Simulation summary

| compound | space group | case | functional | remark | top zone-centre optical mode [1/cm] | lab value |
|---|---|---|---|---|---|---|
| ScPd3 intermetallic | Pm-3m | using the TiPd3 cell parameters | rev-vdW-DF2 | without LO-TO splitting | 246 | - |
| TiSiN | I-4m2 | - | GGA-PBEsol | without LO-TO splitting | 701 | - |
| indium gallium aluminum phosphide InGaAlP3 | Imm2 | - | GGA-PBEsol | without LO-TO splitting | 426 | - |
| alpha-NbPd3 | - | - | PET-OMAD-S (machine-learned potential) | without LO-TO splitting | 202 | - |
| niningerite (MgS) | - | +2% equibiaxial strain in (001) | GGA-PBEsol | without LO-TO splitting | 274 | unstrained MgS (Fm-3m): highest zone-centre phonon = 240 cm⁻¹ (infrared spectroscopy) |
| TiWN | I41md | - | GGA-PBEsol | without LO-TO splitting | 650 | - |
| barium nitride Ba2N | R-3m | +1% equibiaxial strain in (0001) | optB88-vdW | without LO-TO splitting | 312 | - |
| Ga3NP2 | Imm2 | - | GGA-PBEsol | without LO-TO splitting | 578 | - |
| ZnCS3 | R-3c | - | MACE-MPA-0 (machine-learned potential) | without LO-TO splitting | 855 | - |
| galena (PbS) | - | - | GGA-PBEsol | without LO-TO splitting | 69 | highest zone-centre phonon = 65 cm⁻¹ (at 300 K) |
| titanium cadmium carbide Ti3CdC | Pm-3m | - | DFT-LDA | without LO-TO splitting | 696 | - |
| thallium cadmium chloride Tl2CdCl4 | I4/mmm | - | PET-OMat-S (machine-learned potential) | without LO-TO splitting | 226 | - |
| Sr3NBi | Pm-3m | - | GGA-PBEsol | without LO-TO splitting | 228 | - |
| gahnite (ZnAl2O4) | - | - | GGA-PBEsol | without LO-TO splitting | 755 | highest zone-centre phonon = 758 cm⁻¹ (single crystal, Raman) |
| silver copper silicide AgCuSi | P63/mmc | - | PET-MAD-S 1.6 (machine-learned potential) | without LO-TO splitting | 269 | - |
| Ti3SiCN3 | P4mm | - | GGA-PBEsol | without LO-TO splitting | 671 | - |
| MgRu2 intermetallic | Fd-3m | - | GGA-PBEsol | without LO-TO splitting | 339 | - |
| SiC | P3m1 | at a pressure of 5 GPa | GGA-PBEsol | without LO-TO splitting | 942 | SiC (3-layer polytype, F-43m) at ambient pressure: highest zone-centre phonon = 795 cm⁻¹ (Raman) |
| NaCl-type ScSe | - | - | DFT-LDA | without LO-TO splitting | 256 | - |
| gallium aluminum arsenide GaAl2As3 | I-4m2 | - | GGA-PBEsol | without LO-TO splitting | 383 | - |
| NbWCo6 intermetallic | P-6m2 | - | r2SCAN meta-GGA | without LO-TO splitting | 312 | - |
| thallium scandium selenide TlScSe2 | I4/mcm | - | PET-OMAD-S (machine-learned potential) | without LO-TO splitting | 317 | - |
| rock-salt CsF | Fm-3m | - | GGA-PBEsol | without LO-TO splitting | 119 | CsF (Fm-3m): highest zone-centre phonon = 127 cm⁻¹ (film, far-infrared transmission) |
| HfSiC2 | P-4m2 | - | LAK | without LO-TO splitting | 771 | - |
| antifluorite Li2Te | - | - | GGA-PBEsol | without LO-TO splitting | 307 | - |
| cubic TaC | - | ε_biax = +1.6% in the (001) plane, all other strains zero | MACE-MPA-0 (machine-learned potential) | without LO-TO splitting | 425 | - |
| ZrTaCu2 intermetallic | P-6m2 | - | EAM (force field) | doubtful: it relaxed to a cell whose proportions differ from the given one's by over 8%; without LO-TO splitting | 256 | - |
| alpha-Ti | P63/mmc | -0.8% equibiaxial strain in (0001) | GFN1-xTB (tight binding) | without LO-TO splitting | 303 | - |
| GaYN2 | P-4m2 | - | GGA-PBEsol | without LO-TO splitting | 601 | - |
| lithium arsenide Li3As | Fm-3m | - | GGA-PBEsol | without LO-TO splitting | 384 | - |
| alpha-Sn | Fd-3m | uniaxial strain ε = -1% along [111] | GFN1-xTB (tight binding) | without LO-TO splitting | 216 | Sn (alpha (diamond cubic), Fd-3m): highest zone-centre phonon = 196.7 cm⁻¹ (film, 300 K, Raman mapping) |
| rock-salt PbSe | Fm-3m | - | PET-OMat-S (machine-learned potential) | without LO-TO splitting | 26 | zone-centre TO phonon = 44 cm⁻¹ (300 K) |